Simulation summary

## BaZnOS (Cmcm)
PBEsol results
lattice constant a: 3.912 Å
lattice constant b: 12.755 Å
lattice constant c: 6.050 Å
measured: a = 3.962, b = 12.854, c = 6.117 Å (240 K, diffraction, on the paper's own axes)

## antifluorite diberyllium boride (Fm-3m)
BEEF-vdW results
lattice constant a: 4.567 Å
measured: a = 4.663 Å (anti-fluorite, 298 K)

## hafnium nickel stannide half-Heusler
OFR2 results
lattice constant a: 6.045 Å
measured: a = 6.08 Å (half-Heusler, MgAgAs type)

## orthorhombic barium dibromide (Pnma)
HSE06 results
lattice constant a: 8.326 Å
lattice constant b: 5.037 Å
lattice constant c: 9.995 Å
measured: a = 8.276, b = 4.956, c = 9.919 Å (quoted from Brackett et al., on the paper's own axes)